Computed values

Crystal	Space group	System	Functional	Remark	Magnetization M [Bohr magnetons per atom]	experiment
Co$_3$Ag$_4$Cu$_5$	P3m1, No. 156	-	HSE06	-	0.53	-
VSn$_3$SSe$_7$	P3m1, No. 156	-	HSE06+D3(BJ)	-	0.08	-
V$_2$SnO$_6$	P$\bar{3}$1m, No. 162	magnetic ordering: ferromagnetic	PBEsol	-	0.19	-
Ru$_3$Co$_2$Rh$_3$	Pmm2, No. 25	-	vdW-DF-cx	-	0.21	-
C15 TaCo2	Fd-3m	-	PBEsol	-	0.19	-
MgMoF$_6$	P$\bar{3}$1c, No. 163	(0001) in-plane biaxial strain of +0.8%	HSE12s	-	0.25	-
UGeO4	I41/amd	-	PBEsol	-	0.33	-
Ba$_4$TiRu$_3$O$_{12}$	R$\bar{3}$m, No. 166	at 5 GPa	r2SCAN	-	0.20	-
HfZrMoTiO$_8$	P222, No. 16	ε = +1.6% along [010], all other strain components zero	r2SCAN	-	0.17	-
V$_2$GaCl$_6$	C2/m, No. 12	-	rev-vdW-DF2	-	0.56	-
U$_2$O$_2$Cl$_5$	Cmmm, No. 65	-	PBEsol	-	0.33	-
Ca$_2$RuPtO$_6$	C2/m, No. 12	-	PBEsol	-	0.16	-
Y5CoHg4	P4/mmm	at 2 GPa	PBEsol	-	0.05	-
HfFe$_5$	F$\bar{4}$3m, No. 216	(001) in-plane biaxial strain of -1%	r2SCAN	-	1.95	-
V$_2$Sn$_3$Se$_{10}$	P$\bar{3}$m1, No. 164	-	r2SCAN	-	0.14	-
NiCrSb2	P63/mmc	-	LDA+SOC	not the ground state	0.76	-
Co$_3$Ge	Cmcm, No. 63	AFM, alternating (001) planes	PBEsol	-	0.00	-
CoCu	Pm$\bar{3}$m, No. 221	-	optB86b-vdW	-	0.72	-
Cu3Au-type PtNi$_3$	-	shear strain of +3.6% between the [110] and [001] directions	WC	-	0.56	unstrained PtNi3 (Cu3Au type (L1_2), ordered, Pm-3m): saturation moment per atom = 0.38 μB (annealed, ordered; extrapolated to 0 K)
Ca$_2$FeRh$_3$	R$\bar{3}$m, No. 166	-	r2SCAN	not the ground state	0.00	-
Sr2NiReO6	Fm-3m	-	optB86b-vdW+U	-	0.30	-
Mn3Sn	P63/mmc	+1.2% shear strain between [0001] and [1-100]	PBEsol	-	1.25	-
K$_2$FeRuO$_6$	R3m, No. 160	under uniaxial strain of -1.5% in the [0001] direction	HSE06	-	0.20	-
L10 CoPt	P4/mmm	+1.12% shear strain between [100] and [001]	LDA	-	1.02	unstrained CoPt (P4/mmm): net moment = 1.2 μB/atom